Calculated properties

1. HfSnO4 (hafnium tin oxide) in Cmmm, #65: HSE06@PBE theoretical smallest direct gap 4.174 eV
2. Ta in Im-3m, neutral C interstitial, 32-atom cell: DFT-PBEsol largest shift of a host atom 0.397 Å
3. (100) VTiGe2Si2 surface in C2, #5, thickness t = 8.3 Å: DFT (LDA) density of states within about 0.2 eV of the Fermi level 0.653 states/eV per atom
4. alpha-SnBaP2O8: DFT-r2SCAN lattice constant a 8.216 Å, lattice constant b 5.261 Å, lattice constant c 7.913 Å [lab value: a = 8.214, b = 5.246, c = 7.894 Å (single crystal, single-crystal X-ray diffraction, on the paper's own axes)]
5. ZrGeSi4N8 in F-43m, #216: HSE03 theoretical band gap 4.11 eV
6. CuSnO2 (copper tin oxide) in P4mm, #99: PBEsol+U density of states within about 0.2 eV of the Fermi level 0.441 states/eV per atom, mean Fermi velocity 3.237 10⁵ m/s
7. InTe in P-6m2: PBE+D3(BJ) (remark: doubtful: the gap is so narrow that the bands may be inverted) hole mass (harmonic mean over directions) 0.071 m_e [lab value: InTe (tetragonal, I4/mcm): hole mass = 0.26 m_e]
8. ordered Ti0.5Zr0.5N in P4/mmm, #123, neutral Ti vacancy (V_Ti), relative to the pure elements, supercell of 32 atoms: DFT-r2SCAN formation energy 2.53 eV
9. barium orthostannate, slab cut parallel to the (001) plane, roughly 13 angstroms thick: HSE06@PBE electron affinity 1.06 eV
10. Ga4Se3S in P3m1, under +2% of biaxial strain in the (0001) plane: PBE+D3(BJ) lattice constant a 3.812 Å, lattice constant c 15.55 Å
11. WTeSe in C2/m, #12, two-dimensional (2D) nanosheet, 2-layer stack: PBE+D3(BJ) (remark: doubtful) hole mass (harmonic mean over directions) 0.459 m_e
12. GdYN2 (gadolinium yttrium nitride) in P4/mmm, #123: DFT-PBEsol density of states within about 0.2 eV of the Fermi level 0.040 states/eV per atom, spin polarisation near the Fermi level 62.48 %, largest spin moment on one atom 6.786 μB